Computed values

formula, symmetry, case, functional, remark, result, expt.
monoclinic MnFe₂Ni₈, C2/m, "ε_[100] = +3.6%, uniaxial", DFT-r2SCAN, -, computed VBM–CBM gap 0.00 eV, -
monoclinic Ge₂S₅, C2/m, -, DFT-r2SCAN, -, formation energy per atom 0.05 eV atom⁻¹, -
orthorhombic HfZr₃NbN₅, Imm2, -, DFT-r2SCAN, -, distance from zirconium to the furthest atom in its first coordination sphere 2.315 angstrom, -
Co4NiCu3, R-3m, +1% biaxial strain in the (10-10) plane, DFT-PBEsol, -, V/N 10.9 Å3/atom, -
CS2, P63/mmc, at 1.5 GPa, DFT (LDA), -, V/N 12.5 Å3/atom, -
wurtzite ZnTe, P63mc, -1% uniaxial strain along [11-20], DFT-HSE06, -, mean ε_trans 0.275 %, -
B1 niobium carbide, -, -, vdW-DF2, -, V/N 11.9 Å3/atom, volume = 11.16 Å³/atom (diffraction)
tetragonal Ta₄VMn₅, P4/mmm, +2% isotropic strain within the (001) plane, DFT (LDA), -, DOS within ~0.2 eV of EF 0.365 states/eV per atom, -
cubic Cr₄N, Pm-3m, -, SevenNet-0 (machine-learned potential), -, V/N 10.9 Å3/atom, -
tetragonal TaAu, P4/mmm, -, r2SCAN+rVV10, -, formation energy per atom -0.05 eV atom⁻¹, -
trigonal KLi₂AcBi₂, P-3m1, -, SevenNet-0 (machine-learned potential), -, G_VRH 11.49 GPa; Hill Young's modulus EH 29.52 GPa; C11 46.55 GPa; C12 18.69 GPa; C13 13.90 GPa; C33 27.97 GPa, -
tetragonal Ta₄P₅, I4/m, -, r2SCAN+rVV10, -, DOS within ~0.2 eV of EF 0.442 states/eV per atom, -
orthorhombic C₄H₁₆Cl₆N₂Pt, Immm, "ε_[100] = -1.6%, uniaxial", rVV10, doubtful, effective mass of electrons 1.45 m_e, -
monoclinic molybdenum diphosphide, C2/m, "ε_[001] = +2.4%, uniaxial", DFT-PBEsol, -, DOS within ~0.2 eV of EF 0.217 states/eV per atom; elastic strain energy 8.049 meV atom⁻¹; uniaxial normal stress (compression negative) 7.493 GPa, -
monoclinic Ag₂VPO₆, C2/m, "(100) in-plane biaxial strain of +2%, no out-of-plane cell relaxation", HLE17, -, harmonic mean of the directional hole effective masses 3.991 m_e, -
rhombohedral Ga₆C₃N₂, R-3m, -, DFT-PBEsol, -, formation energy per atom 0.17 eV atom⁻¹, -